## LaY<sub>2</sub>Fe<sub>9</sub> in R-3m
DFT-r2SCAN results
D(E) averaged from about 0.4 eV below to about 0.4 eV above E<sub>F</sub>: 0.779 states/eV per atom
spin polarization P close to the Fermi level: -58.63 %
largest on-site spin moment: 2.572 Bohr magnetons

## Rb2PdSe2 in Immm
HISS results
computed largest energy gap near the Fermi level: 2.108 eV
computed HOMO-LUMO gap: 2.108 eV

## calcium orthostannate (Ca<sub>2</sub>SnO<sub>4</sub>) in Pbam, Au<sub>Sn</sub> defect, 1 of 4 replaced
r2SCANh results
computed HOMO-LUMO gap: 1.434 eV
net spin magnetic moment per cell: 1 Bohr magnetons
largest on-site spin moment: 0.346 Bohr magnetons

## ZrBrCl, Br<sub>Cl</sub><sup>×</sup> defect in a sheet, 36 atoms per supercell
DFT-r2SCAN results
electron affinity χ: 3.97 eV

## HfZrTi<sub>2</sub>N<sub>4</sub> in P4/mmm, V<sub>N</sub><sup>×</sup> defect (next to 4 Hf and 2 Ti), 32 atoms per supercell
PBEsol+DMFT results
highest long-lived on-site d-electron moment in the paramagnetic (PM) phase: 0.151 Bohr magnetons
largest unscreened (instantaneous) d-shell local moment: 1.470 Bohr magnetons

## AgInSn(11-20) surface in R3m, t<sub>film</sub> = 8.4 Å
r2SCAN+SOC results
remark: doubtful: it includes the strain energy of another functional's geometry
γ<sub>surf</sub>: 0.27 J/m²

## MnTiO3 in Pnma
SOGGA results
remark: not the ground state
magnetic moment: 1.00 Bohr magnetons per atom

## SnGe in Cm
DFT-r2SCAN results
computed electronic band gap: 0.00 eV

## TiCoPtAl in I-4m2, Ta<sub>Ti</sub> defect, 1 of 8 replaced
r2SCAN+SOC results
remark: doubtful: it includes the strain energy of another functional's geometry
substitutional energy: 1.14 eV

## rock-salt LuS in Fm-3m
vdW-DF-cx results
D(E) averaged from about 0.4 eV below to about 0.4 eV above E<sub>F</sub>: 0.378 states/eV per atom
VRH shear modulus G: 48.40 GPa
Young's modulus E in the Hill approximation: 126.8 GPa
elastic stiffness constant C<sub>11</sub>: 294.4 GPa
elastic stiffness constant C<sub>12</sub>: 19.86 GPa
elastic stiffness constant C<sub>44</sub>: 19.75 GPa

## CdHg2STe2 in C2, neutral Te vacancy, 24-atom cell
DFT-r2SCAN results
computed largest energy gap near the Fermi level: 1.695 eV
computed HOMO-LUMO gap: 1.695 eV

## Fe<sub>5</sub>Si in P2/m
DFT-PBEsol results
atomic volume: 10.6 Å³ per atom

## InAl2NP2 in I-4m2, neutral N vacancy, 30-atom cell
DFT-PBEsol results
computed largest energy gap near the Fermi level: 0.470 eV
computed HOMO-LUMO gap: 0.000 eV

## La<sub>2</sub>MnRh<sub>4</sub>Ge<sub>3</sub> in P-4m2
DFT-r2SCAN results
remark: not the ground state
a: 4.212 Å
unit-cell parameter c: 10.50 Å

## Y<sub>3</sub>Pd<sub>3</sub>ZnCd<sub>2</sub> in Amm2
DFT-r2SCAN results
atomic volume: 20.9 Å³ per atom

## Pd5Au in C2/m, (010) surface, 12.4 Å film
r2SCAN+SOC results
vacuum work function: 4.73 eV

## Co<sub>3</sub>PdNi(001) surface in Cmcm, t<sub>film</sub> = 6.0 Å
DFT-PBEsol results
magnetic moment: 1.26 Bohr magnetons per atom

## VNi<sub>2</sub>Ga(100) surface in I4/mmm, t<sub>film</sub> = 7.8 Å
DFT (LDA) results
D(E) averaged from about 0.2 eV below to about 0.2 eV above E<sub>F</sub>: 1.009 states/eV per atom

## ScIn3Bi2O4 in Amm2
DFT-r2SCAN results
calculated density: 7.679 g cm⁻³
⟨d<sub>NN</sub>⟩: 2.367 Å
a: 5.302 Å
cell parameter along the b axis: 5.308 Å
unit-cell parameter c: 13.39 Å
mean separation ⟨d⟩ between scandium and its 4 closest neighbors: 2.044 Å

## CuSn2 in Pnma, (100) surface, 10.7 Å film
DFT-HSE06 results
computed electronic band gap: 0.00 eV

## Pb3Sn2S4Se in I4mm, (100) surface, 8.3 Å film
DFT-HSE06 results
remark: doubtful: the cells may differ in a second way, such as a distortion that only some of them made, so their differences needn't come from the stated change
electron affinity χ: 3.19 eV

## Bi<sub>4</sub>Ta<sub>2</sub>O<sub>11</sub> in P-1, Cd<sub>Bi</sub> defect (site 3 of 4), 1 of 8 replaced
optB88-vdW results
net spin magnetic moment per cell: 1 Bohr magnetons
largest on-site spin moment: 0.160 Bohr magnetons

## 3R-copper gallium oxide
DFT-HSE06 results
computed largest energy gap near the Fermi level: 2.472 eV
computed HOMO-LUMO gap: 2.472 eV
observed: band gap = 2.55 eV (powder, optical absorption)

## Ba4SrCa3 in P4/mmm, neutral Sr interstitial, 32-atom cell
DFT-HSE06 results
D(E) averaged from about 0.4 eV below to about 0.4 eV above E<sub>F</sub>: 1.268 states/eV per atom

## Hf<sub>2</sub>Zr<sub>2</sub>N<sub>3</sub> in Cm, O<sub>N</sub> defect (site 3 of 6), 1 of 18 replaced
MACE-MPA-0 (machine-learned potential) results
substitutional energy: -1.55 eV

## AuCu<sub>5</sub>Sn<sub>4</sub> in P1, H<sub>i</sub><sup>×</sup> defect, 30 atoms per supercell
DFT-PBEsol results
D(E) averaged from about 0.4 eV below to about 0.4 eV above E<sub>F</sub>: 0.305 states/eV per atom

## Be<sub>2</sub>Sn<sub>2</sub>P<sub>3</sub>As in C2, In<sub>Sn</sub> defect, 1 of 8 replaced
DFT-HSE06 results
remark: doubtful: it includes the strain energy of another functional's geometry
substitutional energy: 0.64 eV

## NaCl-type ytterbium monophosphide
DFT-PBEsol results
D(E) averaged from about 0.4 eV below to about 0.4 eV above E<sub>F</sub>: 4.872 states/eV per atom

## LaCu<sub>4</sub>In in F-43m, Ba<sub>La</sub> defect, 1 of 4 replaced
rVV10 results
computed HOMO-LUMO gap: 0.000 eV

## AgZn<sub>2</sub>Ga(110) surface in P4/mmm, t<sub>film</sub> = 4.8 Å
MACE-MPA-0 (machine-learned potential) results
γ<sub>surf</sub>: 0.43 J/m²

## MgTi<sub>2</sub>Nb(110) surface in P4/mmm, t<sub>film</sub> = 9.3 Å
DFT-PBEsol results
D(E) averaged from about 0.2 eV below to about 0.2 eV above E<sub>F</sub>: 1.377 states/eV per atom

## Zr<sub>2</sub>TiSn<sub>2</sub>Se<sub>10</sub> in P3m1, Al<sub>Sn</sub> defect (site 1 of 2), 1 of 6 replaced
r2SCAN+D3(BJ) results
a: 3.751 Å
unit-cell parameter c: 30.25 Å
⟨d<sub>NN</sub>⟩ (dopant site, 6-fold coordination): 2.573 Å
atomic volume change ΔΩ/Ω<sub>0</sub>: -2.305 %